First-principles data

Within Stillinger-Weber (force field), Zn2SeTe [Pmn21, No. 31] is found to have a volume of 26 Å³ per atom.
Within PBEsol, FePtB2 (iron platinum boride) [Pmc21, No. 26] is found to have a volume of 9 Å³ per atom.
Within PBEsol, LiScSeS [P-6m2] (1 + 1 superlattice) is found to have a volume of 22 Å³ per atom.
HfTiZr2N4 (hafnium titanium zirconium nitride) [P-6m2, No. 187] (superlattice, 2/2 stacking) was studied in PBE, where its volume equals 11 Å³ per atom.
Within PBE, CdHg2Zn3Se6 (cadmium mercury zinc selenide) [Cm, No. 8] is found to have a volume of 27 Å³ per atom.
TaWSiGe [Pmm2] (1 + 1 superlattice) was studied in PBE, where its volume equals 16 Å³ per atom.
NbWS2Te2 [R3m, No. 160] (superlattice, 1/1 stacking) was studied in PBE+D3(BJ), where its volume equals 21 Å³ per atom.
Within rev-vdW-DF2, WMoSeSTe2 [P3m1, No. 156] (superlattice, 2/2 stacking) is found to have a volume of 22 Å³ per atom.
Ag2AlInTe4 [P2221] (2 + 2 superlattice) was studied in r2SCAN, where its volume equals 32 Å³ per atom.
MoWSi4 (molybdenum tungsten silicide) [Pmmn, No. 59] (superlattice, 2/2 stacking) was studied in PET-OMAD-S (machine-learned potential), where its volume equals 13 Å³ per atom.
Within LDA, orthorhombic silicon disulfide is found to have a volume of 23 Å³ per atom. As measured, SiS2 (Ibam) has a volume of 24.65 Å³/atom (diffraction).
FeCoPt2B4 (iron cobalt platinum boride) [Pm, No. 6] was studied in SevenNet-0 (machine-learned potential) (remark: doubtful: it relaxed to a cell whose proportions differ from the given one's by over 8%), where its volume equals 10 Å³ per atom.
Within SevenNet-0 (machine-learned potential), M-type lutetium tantalate [C2/c, No. 15] is found to have a volume of 12 Å³ per atom. Experiment gives LuTaO4 (P2/c) a volume of 11.92 Å³/atom (diffraction).
Within SevenNet-0 (machine-learned potential), In2Al2SbAs2P [Pmm2, No. 25] (superlattice, 1/1 stacking) is found to have a volume of 27 Å³ per atom.
Sn4SSeTe2 [Pm, No. 6] was studied in LDA, where its volume equals 28 Å³ per atom.
Within PBE+D3, BaSrO4 (barium strontium oxide) [P4/mmm, No. 123] (superlattice, 1/1 stacking) is found to have a volume of 16 Å³ per atom.
Within PBE, the Nb-W compound NbW [P4/nmm, No. 129] (superlattice, 4/4 stacking) is found to have a volume of 17 Å³ per atom.
Within PBE, WMoN2 (tungsten molybdenum nitride) [P63/mmc, No. 194] is found to have a volume of 10 Å³ per atom.
Co2SSe [P-6m2, No. 187] was studied in PBEsol, where its volume equals 13 Å³ per atom.
Within PBEsol, HfZrN2 (hafnium zirconium nitride) [P-6m2, No. 187] is found to have a volume of 12 Å³ per atom.
B3 magnesium oxide was studied in rigid-ion Morse (force field), where its volume equals 12 Å³ per atom. In the lab, MgO (Fm-3m) shows a volume of 9.33 Å³/atom (298 K, diffraction).
TaTiNb2C2 (tantalum titanium niobium carbide) [P3m1, No. 156] (superlattice, 2/2 stacking) was studied in PET-OMat-S (machine-learned potential), where its volume equals 14 Å³ per atom.
Within PBEsol, CsLuSeS [P2/m] (1 + 1 superlattice) is found to have a volume of 28 Å³ per atom.
Within PBEsol, IrPtNi2GeSi3 [Pm, No. 6] (superlattice, 2/2 stacking) is found to have a volume of 13 Å³ per atom.